Computed values

cubic YSc3Ni4Bi4 (No. 215) was studied in PET-OMAD-S (machine-learned potential), where its mean atomic volume equals 20 Å3/atom.

In the lab, unstrained AlN (P63mc) shows a band gap of 5.9 eV. wurtzite AlN (P63mc) (+1.2% biaxial strain in the (0001) plane) was studied in WC, where its calculated minimum direct band gap equals 3.950 eV.

When PdF2 (P42/mnm) is measured, the volume is 13.64 Å³/atom (diffraction). Within PBEsol, tetragonal palladium(II) fluoride is found to have a mean atomic volume of 13 Å3/atom.

Within HSE06, cubic cobalt sulfarsenide (No. 198) is found to have a calculated minimum direct band gap of 1.999 eV.

When AuGa2 (fluorite, Fm-3m) at ambient pressure is measured, the electron–phonon coupling constant is 0.442 (single crystal, by McMillan's formula, from measured Tc, assuming mu* = 0.1). cubic AuGa2 (No. 225) (at 10 GPa) was studied in PBEsol (remark: doubtful), where its electron-phonon coupling constant λ equals 0.476.

Experimentally, In0.5Al0.5N (alloy, wurtzite, P63mc) has an optical gap of 2.56 eV (film, sputtered on sapphire, degenerate n-type 10^20-10^21 cm-3, Burstein-Moss shifted). trigonal ordered In0.5Al0.5N (No. 156) (-2.4% (10-10) biaxial strain) was studied in GW (G0W0@PBEsol), where its calculated minimum direct band gap equals 2.001 eV.

NbAs (I41md) (at 5 GPa) was studied in PBEsol, where its volumetric change equals -2.632 %.

As measured, MgO (Fm-3m) has a band gap of 7.7 eV (rock salt). Within GW (G0W0@PBE), MgO (Fm-3m) is found to have a calculated electronic band gap of 7.2 eV.

As measured, unstrained GeTe (R3m) has a highest zone-centre phonon of 123 cm⁻¹ (Raman). Within LDA, rhombohedral germanium telluride (+1% (11-20) biaxial strain) (remark: without LO-TO splitting) is found to have an ω_max(Γ) of 126 cm-1.

Within PET-OMat-S (machine-learned potential), Hf2ZrCN2 (P3m1) is found to have a mean atomic volume of 12 Å3/atom.

cubic HgZnAs (No. 216) was studied in PET-OMat-S (machine-learned potential) (remark: without LO-TO splitting), where its ω_max(Γ) equals 80 cm-1.

Hf2TiSi3 (P-3m1) was studied in r²SCAN, where its unscreened plasma energy averaged over polarisation directions equals 2.516 eV, its ab-plane unscreened plasma frequency equals 2.298 eV, its c-axis Drude plasma frequency equals 2.903 eV, its direction-averaged ρλ equals 38.74 10⁻¹⁶ Ω m², its ρ0λ within the basal plane equals 44.15 10⁻¹⁶ Ω m² and its ρ0λ along c equals 31.11 10⁻¹⁶ Ω m².

rock-salt HfC (Fm-3m) (-3% uniaxial strain along [001]) was studied in PBEsol, where its ρ0λ along c equals 28.87 10⁻¹⁶ Ω m², its E(ε) − E(0) equals 19.11 meV/atom and its uniaxial stress (tension positive) equals -17.64 GPa.

tetragonal Li4SO (No. 123) was studied in LDA, where its mean atomic volume equals 11 Å3/atom.

In the lab, unstrained Na2S (Fm-3m) shows a volume of 23.39 Å³/atom (diffraction). Within vdW-DF, cubic sodium sulfide (-2% (001) biaxial strain) is found to have a mean atomic volume of 24 Å3/atom.

rhombohedral Li5Zn2 (No. 166) was studied in PBEsol, where its mean atomic volume equals 16 Å3/atom.

Measurements on CuBr (F-43m) find a band gap of 3.05 eV (zinc blende, 298 K). Within B3LYP, gamma-copper(I) bromide is found to have a calculated electronic band gap of 1.9 eV.

In experiments on unstrained Mg (hcp, P63/mmc), the highest zone-centre phonon is 7.23 THz (290 K, Γ3+ mode, from force-constant fit to measured phonon data). alpha-magnesium (+1% (0001) biaxial strain) was studied in PBEsol (remark: without LO-TO splitting), where its ω_max(Γ) equals 254 cm-1.

Within PBE+rVV10L, hcp rhenium (No. 194) is found to have a wavenumber of the lowest-lying optical phonon at the Brillouin zone centre (negative if imaginary) of 76.09 cm-1.

Within PBEsol, L12 ZrIr3 (-1.5% (001) biaxial strain) is found to have a room-temperature resistivity of 9 uOhm cm.

In the lab, Li (Im-3m) shows a plasma energy of 6.4 eV (by fitting optical data). Li (Fm-3m) was studied in r²SCAN, where its DOS near EF (about ±0.2 eV) equals 0.458 states/eV per atom, its average Fermi velocity equals 8.779 10⁵ m/s, its unscreened plasma energy averaged over polarisation directions equals 6.907 eV and its direction-averaged ρλ equals 9.575 10⁻¹⁶ Ω m².

cubic AlB3As4 (No. 215) was studied in PBEsol, where its mean atomic volume equals 16 Å3/atom.

L12 scandium trialuminide was studied in LDA, where its mean atomic volume equals 16 Å3/atom.

Within LDA, 3C-silicon carbide (remark: doubtful: it includes the strain energy of another functional's geometry) is found to have a total energy with respect to the P63mc structure (form 1) of -0.59 meV/atom.

CoTe (P63/mmc) was studied in PBE, where its average Fermi velocity equals 3.235 10⁵ m/s.

As measured, LiBr (Fm-3m) has a highest zone-centre phonon of 170 cm⁻¹ (film, far-infrared transmission). Within LDA, B1 lithium bromide (remark: without LO-TO splitting) is found to have an ω_max(Γ) of 198 cm-1.

BaGe (Cmcm) was studied in PBEsol (remark: doubtful), where its room-temperature resistivity equals 67 uOhm cm.

GaAlP2 (P3m1) was studied in LDA (VWN), where its effective mass of electrons equals 0.28 m0.

tetragonal ordered Sc0.5In0.5N (No. 115) (-0.5% (001) biaxial strain) was studied in PBEsol, where its directionally averaged hole effective mass (harmonic mean) equals 1.081 m0, its isotropic shear modulus μ (Hill approximation) equals 43.60 GPa, its aggregate Young's modulus Y (VRH) equals 118.8 GPa, its elastic tensor component C11 equals 235.2 GPa and its elastic tensor component C12 equals 75.89 GPa.

cubic Mo3Ni (No. 221) was studied in PBEsol, where its elastic tensor component C44 equals 147.7 GPa, its polycrystalline Poisson's ratio ν (Hill average) equals 0.352, its vL (polycrystal) equals 6.074 km/s, its transverse wave speed cT in a polycrystalline solid equals 2.901 km/s and its Debye temperature (elastic) equals 402.4 K.

Measurements on unstrained LiBO2 (P21/c) find an optical gap of 7.56 eV (vacuum-UV transmission cutoff). γ-lithium metaborate (+0.75% (001) biaxial strain) was studied in mBJ, where its calculated minimum direct band gap equals 10.43 eV.

Experimentally, Os (P63/mmc) has an electron–phonon coupling constant of 0.382 (by McMillan's formula, from measured Tc and Debye temperature, Coulomb pseudopotential 0.122, McMillan equation). Experimentally, unstrained Os (hexagonal close packed, P63/mmc) has a resistivity of 9.5 μΩ cm (293 K). Experimentally, unstrained Os (hexagonal, P63/mmc) has a resistivity of 9.5 μΩ cm (298 K). Os (P63/mmc) (+1.6% biaxial strain in the (0001) plane) was studied in r²SCAN, where its ab-plane electron-phonon resistivity at 300 K equals 10.29 uOhm cm, its phonon-limited resistivity along the c axis at 300 K equals 5.982 uOhm cm, its electron-phonon coupling constant λ equals 0.470 and its electron mean free path λ (300 K) equals 7.544 nm.